Calculations on a P dopant on a vanadium site in tetragonal zircon BiVO₄ (I4₁/amd) (12.5% P substitution) with PBEsol yield a computed widest DOS gap near the Fermi level E_F of 2.751 eV and a computed electronic gap between occupied and empty levels of 2.751 eV.

Calculations on Ga2AlN3 (P-4m2) with r²SCAN0 yield a computed widest DOS gap near the Fermi level E_F of 4.743 eV and a computed electronic gap between occupied and empty levels of 4.743 eV. In the lab, Ga2AlN3 (alloy, P63mc) shows a band gap of 4.09 eV (film, photoluminescence peak).

Calculations on NiCN2 (Cmcm) with HSE06 yield a computed widest DOS gap near the Fermi level E_F of 3.185 eV, a computed electronic gap between occupied and empty levels of 3.185 eV and a highest spin moment of any atom of 1.564 μB.

Calculations on a P dopant on a Bi site in GeBi₂Te₄ (R3̄m) (1 in every 8 substituted) with HISS yield a computed widest DOS gap near the Fermi level E_F of 0.967 eV and a computed electronic gap between occupied and empty levels of 0.967 eV. Measurements on undoped GeBi2Te4 (R-3m) find a band gap of 0.18 eV.